Computed values

compound  space group  case  expt.  theory  result
ordered Hf$_{0.75}$Ti$_{0.25}$N  No. 221  -  -  PBEsol  heat of formation -1.95 eV/atom
GaN  P63/mmc  at 10 GPa  -  PET-OMat-S (machine-learned potential)  single-crystal elastic constant C44 111.7 GPa
NbSSe  No. 187  -  -  LDA  heat of formation -1.02 eV/atom
NbO2  Pbca  +1% biaxial strain in the (001) plane  unstrained NbO2 (I41/a): volume = 11.71 Å³/atom (diffraction)  PBE  atomic volume 11.1 Å^3/atom